At the LDA+SOC level, Ti₂ZrS₃Se₃ (space group #156) shows a DOS within ~0.4 eV of E_F of 0.297 states/eV per atom. According to PBE0, ordered Sc₀.₅In₀.₅N (space group #156) has a calculated largest energy gap near the Fermi level of 3.117 eV and a calculated E_gap (HOMO-LUMO) of 3.117 eV. According to DFT (PBE), Bᵢ⁰ in HfTiGeSi₃ (space group #5) (36-atom simulation cell, with respect to the elemental phases) (remark: doubtful: it includes the strain energy of another functional's geometry) has a ΔE_f of 0.85 eV. According to DFT (r2SCAN), In(Ge) (next to 3 Ge and 1 Si) in ordered Ge₀.₄Si₀.₆ (space group #12) (1 out of 12) has a length of lattice vector a of 6.791 Å, a unit cell dimension b of 3.924 Å, a unit-cell parameter c of 16.25 Å, an avg. dopant–NN distance (4 neighbors) of 2.549 Å and a relative change in mean atomic volume of 1.491 %. At the DFT (r2SCAN) level, rock-salt NaF (space group Fm-3m) shows a calculated band gap E_g of 7.41 eV. As measured, NaF (Fm-3m) has a band gap of 11.6 eV (NaCl structure). According to DFT (PBEsol), TiAl₃O₆ (space group #146) has a highest spin moment of any atom of 0.664 Bohr magnetons. According to DFT (PBE), an IrSnO₄(100) slab (space group #65) (13.3-Å-thick slab) has an electron work function of 6.42 eV. At the DFT (PBEsol) level, a (010)-oriented film of ordered Sn₀.₅Si₀.₅O₂ (~9 Å slab cut parallel to the {100} planes of the tetragonal parent structure) shows an electron affinity χ of 5.81 eV. According to PBE0@PBE, Li₂NbBiO₆ (space group #148) has a calculated direct band gap of 3.616 eV. According to B3LYP, a neutral N vacancy (next to 3 Al and 1 Sc) in ScAlN2 (space group P3m1) (36-atom cell) (remark: doubtful) has a net spin magnetic moment per cell of 0.250 Bohr magnetons and a highest spin moment of any atom of 0.022 Bohr magnetons. At the hybrid DFT (HSE06) level, a CdBiO₂Br(010) slab (space group #11) (4.2-Å-thick slab) shows a calculated band gap E_g of 4.13 eV. Experimentally, CdBiO2Br (alloy, I4/mmm) has a band gap of 2.76 eV (nanostructure, diffuse reflectance). At the HSE06@PBE level, an ordered Ga₀.₆Al₀.₄P(010) slab (space group #8) (7.7-Å-thick slab) shows a calculated direct band gap of 2.341 eV. According to WC, the (010) surface of NbSb2 (space group C2/m) (3.6 Å film) (remark: doubtful: it includes the strain energy of another functional's geometry) has a surface energy per unit area of 1.27 J/m2. According to DFT (PBE), BaEu₃O₄ (space group #221) has a calculated band gap E_g of 0.00 eV. At the DFT (PBEsol) level, a Si₂CGe(112̄0) slab (space group #160) (6.7-Å-thick slab) (remark: doubtful: the cells may differ in a second way, such as a distortion that only some of them made, so their differences needn't come from the stated change) shows a surface energy per unit area of 0.75 J/m2. According to r²SCAN+D4, a wurtzite cadmium telluride(101̄0) slab (space group #186) (15.9-Å-thick slab) has an ionization potential of 5.48 eV. Experiment gives CdTe (F-43m) an ionisation energy of 5.8 eV. At the LDA (VWN) level, a two-dimensional crystal of ordered W₀.₅Mo₀.₅Se₂ (space group #59) (2-layer-thick film) shows a calculated band gap E_g of 1.21 eV. In the lab, W0.5Mo0.5Se2 (monolayer, P63/mmc) shows an optical gap of 1.65 eV (monolayer, 12 K, photoluminescence). At the r²SCAN+D3(BJ) level, a neutral Mo-on-W antisite in WMoS3Te (space group P3m1) (24-atom cell, from the pure elements) shows a ΔE_f of -0.26 eV. At the PET-MAD-S 1.6 (machine-learned potential) level, a HfTaNb₂N₄(112̄0) slab (space group #156) (4.5-Å-thick slab) shows a surface energy per unit area of 2.73 J/m2. At the WC level, the (001) surface of ZrNi4As2 (space group P42/mnm) (5.6 Å film) (remark: doubtful: it includes the strain energy of another functional's geometry) shows a surface energy per unit area of 2.00 J/m2. At the PBE+D3(BJ) level, rhombohedral antimony(III) selenide (space group #166) shows a length of lattice vector a of 4.024 Å and a unit-cell parameter c of 28.06 Å. As measured, Sb2Se3 (R-3m) has a = 4.02 Å (film, 15 nm, RHEED). At the DFT (PBEsol) level, a two-dimensional crystal of HgGeBr₃Cl₃ (remark: doubtful) shows an ionization potential of 6.96 eV. At the DFT (r2SCAN) level, Au(Cd) in greenockite (cadmium(II) sulfide) (1 out of 18) shows a net spin magnetic moment per cell of 1 Bohr magnetons and a highest spin moment of any atom of 0.238 Bohr magnetons. According to DFT (PBEsol), Mg₂CdZnS₄ (space group #6) has an effective mass of electrons of 0.21 m₀.